Calculated properties

crystal  symmetry  case  method  formation energy [eV/atom]  experiment
beta-NaFeO2-type InLiS2  -  -  optB86b-vdW  -1.0  -
calcite-type BO3V  -  -  DFT (PBEsol)  -2.4  -
orthorhombic cobalt boride (CoB)  Pnma  -  DFT (PBE)  -0.4  -
FeB-type MnB  Pnma  -  HSE06 hybrid DFT  -0.1  formation enthalpy = -75.31 kJ/mol (298 K)
β-CdO3Te  Pnma  -  DFT (PBEsol)  -1.1  CdO3Te (amorphous): formation enthalpy = -618 kJ/mol
vysotskite (PdS)  -  -  revTPSS  -0.3  formation enthalpy = -75 kJ/mol
monoclinic Ag2GeIn2Se6  Cc  -  r2SCAN0  -0.6  -
LBO (LiB3O5)  Pna21  -  MS2  -2.5  formation enthalpy = -1113.7 kcal/mol for Li2B6O10, or -2.683 eV/atom (polycrystal, 298 K, solution calorimetry)
FeB-type HfSi  -  on the r2SCAN structure  RPA  -0.7  formation enthalpy = -0.737 eV/atom (298 K, listed as formation energy)
TiAl3-type Pd3Ta  -  -  DFT-LDA  -0.5  formation enthalpy = -144.4 kJ/mol (direct synthesis calorimetry at 1473 K)
TaMn2  P63/mmc  -  BLYP  -0.2  formation enthalpy = -43 kJ/mol (give or take 0.026, by direct synthesis calorimetry)
orthorhombic ZnSiN2  Pna21  -  rev-vdW-DF2  -0.9  -